First-principles data

crystal, space group, functional, remark, result, lab value
TiRuO₄, "Cmmm, no. 65", r2SCAN meta-GGA, -, largest atomic moment 1.04 μB; magnetisation 0.00 T; size of the spin polarisation at Fermi level 0.00 %; lead of parallel spins over the best other order -91 meV per magnetic atom, -
PbBiNiNbO6, R3, r²SCAN+U, -, largest atomic moment 1.71 μB; magnetisation 0.00 T; lead of parallel spins over the best other order -3.7 meV per magnetic atom, -
CoMn₂GeTe₂, "P6₃/mmc, no. 194", r2SCAN meta-GGA, the magnetic order is undecided, largest atomic moment 3.77 μB; magnetisation 0.76 T; size of the spin polarisation at Fermi level 15 %; lead of parallel spins over the best other order 0.4 meV per magnetic atom, -
ZrTiNb, "P3m1, no. 156", r2SCAN meta-GGA, -, largest atomic moment 0.81 μB; magnetisation 0.00 T; size of the spin polarisation at Fermi level 0.00 %; lead of parallel spins over the best other order -15 meV per magnetic atom, -
ZrCoGe, "P6̄2m, no. 189", r2SCAN meta-GGA, -, largest atomic moment 1.40 μB; magnetisation 0.00 T; size of the spin polarisation at Fermi level 0.00 %; lead of parallel spins over the best other order -41 meV per magnetic atom, -
Sr3V2WO9, P4/mmm, r2SCAN meta-GGA, -, largest atomic moment 1.04 μB; magnetisation 0.00 T; size of the spin polarisation at Fermi level 0.00 %; lead of parallel spins over the best other order -34 meV per magnetic atom, -
CuPdO₃, "P1̄, no. 2", r²SCAN+U, -, largest atomic moment 0.65 μB; magnetisation 0.00 T; lead of parallel spins over the best other order -20 meV per magnetic atom, -
CsFeO₂, "I4̄2d, no. 122", r²SCAN+U, -, largest atomic moment 3.67 μB; magnetisation 0.00 T; lead of parallel spins over the best other order -343.7 meV per magnetic atom, "CsFeO2 (Pbca): ordered moment 3.9 μB (for Fe, neutron powder diffraction)"
Tl₂CoMnO₆, "R3, no. 146", r²SCAN+U, -, largest atomic moment 2.79 μB; magnetisation 0.62 T; lead of parallel spins over the best other order 15 meV per magnetic atom, -
Cr₂AlSi₃, "P4mm, no. 99", r2SCAN meta-GGA, the magnetic order is undecided, largest atomic moment 0.77 μB; magnetisation 0.16 T; size of the spin polarisation at Fermi level 89 %; lead of parallel spins over the best other order 2 meV per magnetic atom, -
MgBeTi₂V₂O₈, "P2₁, no. 4", r²SCAN+U, -, largest atomic moment 2.19 μB; magnetisation 0.00 T; lead of parallel spins over the best other order -6 meV per magnetic atom, -
NbSi₂N₄, "R3m, no. 160", r2SCAN meta-GGA, the magnetic order is undecided, largest atomic moment 0.40 μB; magnetisation 0.15 T; size of the spin polarisation at Fermi level 59 %; lead of parallel spins over the best other order 2 meV per magnetic atom, -
lead manganite (PbMnO₃), "P6₃mc, no. 186", r²SCAN+U, -, largest atomic moment 2.53 μB; magnetisation 0.00 T; lead of parallel spins over the best other order -48 meV per magnetic atom, -
MnSn₄, "Im3̄m, no. 229", r2SCAN meta-GGA, -, largest atomic moment 3.71 μB; magnetisation 0.35 T; size of the spin polarisation at Fermi level 27 %; lead of parallel spins over the best other order 187 meV per magnetic atom, -
Zr₅Fe₂₄, "I4̄3m, no. 217", r2SCAN meta-GGA, -, largest atomic moment 2.84 μB; magnetisation 1.70 T; size of the spin polarisation at Fermi level 32 %; lead of parallel spins over the best other order 190 meV per magnetic atom, -
Fe(IO3)3, P63, r²SCAN+U, -, largest atomic moment 4.03 μB; magnetisation 0.00 T; lead of parallel spins over the best other order -6 meV per magnetic atom, "ordered moment 4.08 μB (for Fe, 1.6 K, neutron powder diffraction)"